First-principles data

[DFT-LDA] orthorhombic NiSi (Pnma), +3.6% shear strain between [001] and [100]: DOS near EF (about ±0.2 eV) = 0.277 states/eV per atom
[vdW-DF2] MnB4 (Pnnm): net magnetic moment μ = 0.11 μB/atom
[DFT (PBEsol)] Li₇Pt₂ (P-31m): elastic stiffness coefficient c33 = 75.53 GPa, elastic stiffness coefficient c44 = 5.96 GPa, isotropic Poisson ratio (VRH) = 0.407, isotropic aggregate VP = 3.017 km s⁻¹, shear sound speed (polycrystalline) = 1.194 km s⁻¹, Debye temperature from elastic wave velocities = 163.0 K
[HSE06 hybrid DFT] AlVCl₄I₂ (C2/m), on the lattice of VCrCl4I2: net magnetic moment μ = 0.25 μB/atom
[SCAN] HfZrTa₆Ge₄ (Amm2): DOS near EF (about ±0.4 eV) = 0.364 states/eV per atom
[r2SCAN meta-GGA] Zr₃O (R-3c), +0.75% uniaxial strain along [11-20]: lattice constant a = 5.654 Å, cell length c = 15.56 Å, density = 6.667 g/cm^3, average nearest-neighbor distance = 2.268 Å, shortest bond length from O to its first coordination sphere = 2.263 Å, maximum first-shell bond length around oxygen = 2.279 Å; vs experimental value: unstrained Zr3O (R-3c): a = 5.63, c = 15.592 Å (diffraction)
[HSE06 hybrid DFT] VO₂ (Pbcn): largest on-site spin moment = 1.052 μ_B
[DFT (PBEsol)] Co₄SiGe (Pmc2₁), on the lattice of Ru4SiGe: net magnetic moment μ = 0.53 μB/atom
[PET-OMAD-S (machine-learned potential)] CsKNa2Mg4As4 (I4mm): elastic stiffness coefficient c44 = 8.46 GPa, isotropic Poisson ratio (VRH) = 0.243, isotropic aggregate VP = 3.555 km s⁻¹, shear sound speed (polycrystalline) = 2.071 km s⁻¹, Debye temperature from elastic wave velocities = 228.9 K
[PET-OMAD-S (machine-learned potential)] Rb₄KNaBi₂ (P-6m2) (remark: without LO-TO splitting): ω_max(Γ) = 132 1/cm
[MACE-MPA-0 (machine-learned potential)] ScAgIn₂ (Pm-3m): cell volume per atom = 21.9 Å^3/atom
[DFT (PBEsol)] KZnF3 (Pm-3m), on the lattice of KPdF3: calculated minimum direct energy gap = 4.531 eV
[PET-OMat-S (machine-learned potential)] Ti₅Mg₂ (C2/m): K0 = 75 GPa
[r2SCAN meta-GGA] LiUO3 (R-3c): electron effective mass m* = 1.62 mₑ
[HSE06 hybrid DFT] Sr₂LuFeO₆ (Fm-3m): ΔHf = -2.47 eV atom⁻¹
[PET-OMat-S (machine-learned potential)] CsKHgPb (Ama2): K0 = 10 GPa
[r²SCAN-L] V₂Cu (P-3m1) (remark: doubtful: it includes the strain energy of another functional's geometry): ΔHf = 0.19 eV atom⁻¹
[r2SCAN meta-GGA] Fe₃Rh (Fm-3m): net magnetic moment μ = 2.40 μB/atom; vs experimental value: Fe0.75Rh0.25 (alloy): saturation moment per atom 2.39 μB (0 K)
[vdW-DF-cx] ScRhPtSn (I-4m2) (remark: doubtful: it includes the strain energy of another functional's geometry): ΔHf = -0.92 eV atom⁻¹
[r2SCAN meta-GGA] Nb₅W₄ (I4/mmm), -1.5% biaxial strain in the (001) plane, other dimensions held: DOS near EF (about ±0.2 eV) = 0.744 states/eV per atom, strain energy per atom = 13.84 meV per atom, avg. in-plane stress (+ = tension) = -8.443 GPa
[HSE06 hybrid DFT] Ba₆SiGeO₂ (I-42m), +1.5% uniaxial strain along [110]: calculated band gap = 0.33 eV
[DFT (PBEsol)] LaCrCl₂F₄ (I4/mmm), -1% biaxial strain in the (001) plane: largest on-site spin moment = 2.777 μ_B, MCA energy (positive for easy-axis anisotropy) = 0.005 meV per atom, MAE density (easy axis if positive) = 0.039 MJ/m³, orbital moment of the most magnetic element = -0.043 μ_B, strain energy per atom = 3.388 meV per atom, avg. in-plane stress (+ = tension) = -2.128 GPa
[r2SCAN meta-GGA] Ge2SnSSe2 (C2), C2 order with 56% unlike pairs: ΔHf = -0.24 eV atom⁻¹
[PBEsol+DMFT] MgMn₂Hg₂Te₅ (Imm2), on the lattice of MgCd2Hg2Te5: maximum PM-phase persistent d-shell moment = 4.835 μ_B, largest instantaneous d-shell moment m_inst = 4.853 μ_B